DFT results

| Compound | Symmetry | Functional | Remark | Result | experiment |
|---|---|---|---|---|---|
| L12 Rh$_3$Th | - | AM05 | - | lattice constant a 4.062 Å | a = 4.139 Å (Cu3Au type) |
| mullite-type Ga$_4$Bi$_2$O$_9$ | - | r2SCANh | - | elastic constant C33 230 GPa; elastic constant C44 70.9 GPa; elastic constant C66 80.3 GPa | - |
| Cr3C2 | Pnma | RPBE | - | elastic constant C33 469 GPa; elastic constant C44 226 GPa; elastic constant C66 230 GPa | - |
| Ti$_4$O$_7$ | P-1 | revTPSS | - | spin moment of Ti 0.29 μB | - |
| AuRbCl$_4$ | C2/c | GGA-PBEsol | - | energy of formation -1.0 eV/atom | formation enthalpy = -614 kJ/mol, or -1.06 eV/atom (isoperibol solution calorimetry) |
| CdTl$_4$I$_6$ | P4/mnc | SCAN | - | lattice constant a 9.256 Å; lattice constant c 9.758 Å | a = 9.231, c = 9.595 Å (293 K, diffraction) |
| MnP-type PdGe | - | PBE+D3 | - | lattice constant a 5.766 Å; lattice constant b 3.540 Å; lattice constant c 6.251 Å | a = 5.8, b = 3.5 Å (powder, X-ray diffraction, on the paper's own axes) |
| orthorhombic LaScO3 | Pnma | B3LYP | - | energy of formation -3.9 eV/atom | - |
| UB$_4$ | P4/mbm | BLYP | - | volume 10 Å³/atom | volume = 9.97 Å³/atom (diffraction) |
| ferberite (FeWO4) | P2/c | BLYP | - | spin moment of Fe 3.33 μB | ordered moment = 4.75 μB (for Fe, 30 K, neutron powder diffraction) |
| CuCrO2 | R-3m | LAK | without LO-TO splitting | top optical phonon 685 cm-1 | highest zone-centre phonon = 702.7 cm⁻¹ (3-layer polytype, powder, Raman) |
| Mo2BC | Cmcm | SCAN | - | volume 10 Å³/atom | - |